Computed values

hcp magnesium metal in P6<sub>3</sub>/mmc by PBEsol (remark: without LO-TO splitting) → ω<sub>max</sub>(Γ) 255 cm⁻¹; vs experiment: highest zone-centre phonon 7.23 THz, or 241 cm⁻¹ (hcp, 290 K, Γ3+ mode, from force-constant fit to measured phonon data)
vacancy-ordered double perovskite rubidium hexabromostannate(IV) by HSE06@PBE → calculated E<sub>g</sub> (direct) 2.211 eV
nickeline (nickel monoarsenide) in P6<sub>3</sub>/mmc, [0001] axis strained uniaxially by +0.75% by CHGNet 0.3.0 (machine-learned potential) (remark: without LO-TO splitting) → ω<sub>max</sub>(Γ) 194 cm⁻¹
CaCN<sub>2</sub> (calcium carbodiimide) in R-3m, +0.8% (0001) biaxial strain by PBE → m<sub>e</sub>* 0.62 mₑ
rhombohedral aluminium carbide, pressure: 4 GPa by PBEsol → minimum optical phonon frequency ω<sub>min</sub> at the Γ point (imaginary modes negative) 167.1 cm⁻¹, mean phonon thermal conductivity κ<sub>ph</sub> at a temperature of 300 K 29.89 W m⁻¹ K⁻¹, κ<sub>L</sub> perpendicular to c at 300 K 31.32 W m⁻¹ K⁻¹, lattice thermal conductivity in the c direction at 300 K 27.02 W m⁻¹ K⁻¹, average κ<sub>L</sub> at 300 K (isotopically pure) 29.94 W m⁻¹ K⁻¹
zinc-blende beryllium selenide, [110] axis strained uniaxially by +1.2% by MACE-MPA-0 (machine-learned potential) → E(ε) − E(0) 0.969 meV/atom, uniaxial tensile stress (negative in compression) 1.448 GPa
cubic rhenium(VI) oxide in Pm-3m, (111) plane strained biaxially by -3%, remaining dimensions unchanged by r2SCAN → ρ<sub>0λ</sub> along c 12.07 10⁻¹⁶ Ω m², E(ε) − E(0) 45.81 meV/atom, mean biaxial stress (tension positive) -19.83 GPa
zinc-blende InP in F-43m, -1% biaxial strain in the (110) plane by GLLB-SC → calculated E<sub>g</sub> (direct) 1.478 eV; vs experiment: unstrained InP (sphalerite, F-43m): band gap 1.3 eV
Hf<sub>2</sub>TaC<sub>2</sub>N in P3m1 by PBEsol → compression modulus 283 GPa
Mg<sub>2</sub>TiSiO<sub>6</sub> in R3 by LDA → total (electronic + ionic) dielectric constant 13
gamma-TiCu in P4/nmm by rev-vdW-DF2 → mean atomic volume 14 Å^3/atom; vs experiment: volume 14.22 Å³/atom (diffraction)
GaBPSb in P3m1, at 3 GPa by HSE06@PBE → calculated band gap 1.3 eV
B<sub>3</sub>N<sub>2</sub>P in I-4m2 by LDA → m<sub>e</sub>* 0.41 mₑ
BeZnS<sub>2</sub> in P3m1, [0001] axis strained uniaxially by +2% by rSCAN → mean atomic volume 17 Å^3/atom
VPdSi in P4/nmm by PBEsol (remark: without LO-TO splitting) → ω<sub>max</sub>(Γ) 481 cm⁻¹
rock-salt BaSe in Fm-3m, at 8 GPa by PET-OMAD-S (machine-learned potential) → mean phonon thermal conductivity κ<sub>ph</sub> at a temperature of 300 K 14.14 W m⁻¹ K⁻¹, average κ<sub>L</sub> at 300 K (isotopically pure) 14.42 W m⁻¹ K⁻¹
SrMg<sub>2</sub>Sb<sub>2</sub> in P-3m1, at the lattice parameters of SrMg<sub>2</sub>Bi<sub>2</sub> by GW (G0W0 from PBE) → calculated band gap 1.6 eV
In<sub>4</sub>SbN<sub>3</sub> in P-43m by revTPSS (remark: doubtful: it includes the strain energy of another functional's geometry) → formation energy from the elements 0.4 eV/atom
ScInN2 in P-4m2 by PET-MAD-S 1.6 (machine-learned potential) → compression modulus 135 GPa
GaAlP2 in P3m1, -2% biaxial strain in the (0001) plane by PBEsol → unit-cell edge length a 3.770 Å, unit-cell edge length c 6.393 Å, ρ<sub>calc</sub> 3.348 g/cm³, average nearest-neighbour interatomic distance 2.331 Å, d<sub>min</sub>(Al–first shell) 2.331 Å, maximum first-shell bond length around aluminum 2.370 Å
SrZnPF in P4/nmm by HSE06@PBE → calculated band gap 1.7 eV
Na<sub>2</sub>O (disodium oxide) in Fm-3m, [001] axis strained uniaxially by -3% by LAK (remark: doubtful) → directional harmonic mean hole mass ⟨1/m<sub>h</sub>*⟩⁻¹ 1.714 mₑ
O3-NaCoO2 in R-3m by PBEsol → compression modulus 152 GPa
zinc-blende aluminium arsenide in F-43m by PBEsol → compression modulus 72 GPa; vs experiment: bulk modulus 77 GPa (zincblende)
Li<sub>2</sub>CaGeO<sub>4</sub> (lithium calcium germanate) in I-42m by PBEsol+D3 → calculated E<sub>g</sub> (direct) 4.328 eV
Ga<sub>3</sub>BP<sub>4</sub> in P-43m by PBEsol → formation energy from the elements -0.3 eV/atom
T2-MgAl<sub>2</sub>C<sub>2</sub>, +0.8% (11-20) biaxial strain by PBEsol → modulus of rigidity (Hill average) 90.49 GPa, modulus of elasticity (Hill average) 220.8 GPa, E(ε) − E(0) 1.264 meV/atom, mean biaxial stress (tension positive) 2.370 GPa, ν (Hill average) 0.220
half-Heusler MgNiSb in F-43m by PBEsol (remark: without LO-TO splitting) → ω<sub>max</sub>(Γ) 258 cm⁻¹
BaAlGeH in P3m1, +1.6% strain along [0001], no Poisson relaxation by SevenNet-0 (machine-learned potential) → E(ε) − E(0) 0.768 meV/atom, uniaxial tensile stress (negative in compression) 0.698 GPa
MgZnSe2 in P3m1, -1% biaxial strain in the (0001) plane by HSE06@PBE → calculated band gap 2.7 eV
BN (boron nitride) in P-6m2, +3% (0001) biaxial strain by PBEsol on HSE06 bands + spin-orbit coupling → 300 K electron mobility averaged over x, y and z 27.58 cm2/V·s, average in-plane electron mobility at 300 K (strain plane) 39.31 cm2/V·s, mobility of electrons along the normal to the strained plane at T = 300 K 4.109 cm2/V·s, directionally averaged hole mobility at 300 K 53.24 cm2/V·s, mean mobility of holes parallel to the strained plane at 300 K 76.38 cm2/V·s, 300 K hole mobility in the direction normal to the strained plane 6.961 cm2/V·s; vs experiment: unstrained BN (cubic, F-43m): electron mobility 200 cm²/(V s) (300 K), hole mobility 500 cm²/(V s) (300 K)
hexagonal indium(III) nitride by PBEsol → mean atomic volume 16 Å^3/atom; vs experiment: volume 15.39 Å³/atom (diffraction)